| Compound | Space group | Method | Result | observed |
|---|---|---|---|---|
| orthorhombic Sc₄As₃Se | Cmmm | r²SCAN | occupation n_4p per Se atom 4.8; DOS-weighted average of E − EF over occupied Se 4p states -4.78 eV | - |
| SrPuO4 | C2/m | r2SCAN+U | energy above the convex hull 69 meV/atom; volumetric mass density 8.02 g/cm^3 | SrPuO4 (rhombohedral, R-3m): density 7.72 g/cm³ |
| monoclinic Sr₃Ge₂N₂ | P2₁/m | r²SCAN | absorption cross section per unit volume of a small sphere in water from 400 to 700 nm 10 μm²/μm³; absorption cross section per unit volume of a small sphere in water from 700 to 1350 nm 7.2 μm²/μm³ | - |
| orthorhombic InAu₁₀Sr | Pmmm | r²SCAN | Sr 4d PDOS at EF (states/eV/Sr atom) 0.31; Au 5d PDOS at EF (states/eV/Au atom) 0.10; In 5s PDOS at EF (states/eV/In atom) 0.14; In 5p PDOS at EF (states/eV/In atom) 0.79 | - |
| monoclinic Ge₃AsP₂ | C2/m | r2SCAN+rVV10 | CB effective mass mn* within the layers 0.32 m_0; electron density-of-states effective mass 0.73 m_0; Nc at 300 K 1.6e+19 cm⁻³; spacing of the two lowest CBs 0.27 eV; hole effective mass 0.37 m_0; in-plane hole effective mass m*h,∥ 0.63 m_0 | - |
| K3MnF6 | P21/c | r2SCAN+U | electron effective mass along b 9.5 m_0; effective mass of electrons along the crystallographic a axis 11 m_0 | - |
| monoclinic Sr₂Zn₃P₂O₁₄Te₂ | P2₁/c | r²SCAN | electron effective mass along b 1.0 m_0; electron mass parallel to the c-axis 1.6 m_0; effective mass of electrons along the crystallographic a axis 2.8 m_0 | - |
| monoclinic SnGe₂O₆ | C2/c | r²SCAN | second-order elastic constant C44 41.7 GPa; second-order elastic constant C55 47.7 GPa; second-order elastic constant C66 65.6 GPa; second-order elastic constant C15 1.1 GPa; second-order elastic constant C25 -2.8 GPa; second-order elastic constant C35 -3.0 GPa | - |
| orthorhombic PbK₂Br₄ | Cmmm | HSE | computed band gap Eg 4.09 eV | - |
| tetragonal Mg₃SrBa₂ | P4/mmm | r²SCAN | V/N 40.2 Å³/atom | - |
| CoSb2O6 | P42/mnm | r2SCAN+U | max. atomic-sphere spin moment ms 2.61 μ_B; ΔE (lowest non-altermagnetic order minus lowest altermagnetic order) -5.3 meV per magnetic atom | ordered moment 3.3 μB (for Co, give or take 0.2, extrapolated to 0 K, by neutron diffraction) |
| triclinic C₂₈H₈F₁₀S₄ | P1̄ | r²SCAN | r2SCAN Eg w/o SOC 1.40 eV | - |
| monoclinic GaZnRh | C2/m | r²SCAN | electric field gradient Vzz at Rh 1.37 ×10²¹ V/m²; EFG asymmetry parameter η at the Rh site 0.52; electric field gradient Vzz at Zn -1.31 ×10²¹ V/m²; EFG asymmetry parameter η at the Zn site 0.43; magnitude of CQ(Zn) 3.86 MHz; position of the highest-frequency peak in the zinc NQR spectrum 1.12 MHz | - |
| tetragonal Ga₁₀CoLa₂ | I4/mmm | r²SCAN | La 5d PDOS at EF (states/eV/La atom) 0.25; La 4f PDOS at EF (states/eV/La atom) 0.11; Co 3d PDOS at EF (states/eV/Co atom) 0.53; Ga 4s PDOS at EF (states/eV/Ga atom) 0.040; Ga 4p PDOS at EF (states/eV/Ga atom) 0.18 | - |
| monoclinic FeSc₂Si₂ | C2/m | r²SCAN | V/N 16.5 Å³/atom | - |
| rhombohedral NiPS₃ | R3̄ | r2SCAN+rVV10 shifted to the HSE06 gap | optical absorption edge at 1 μm⁻¹ (direct transitions only) 3.06 eV; computed E_onset − Eg 0.13 eV; optical absorption edge at 10 μm⁻¹ (direct transitions only) 3.11 eV; direct absorption coefficient at 589 nm 0.00 per μm; maximum theoretical PV efficiency for a 0.5-micrometer-thick absorber (direct absorption only) 3.7 % | - |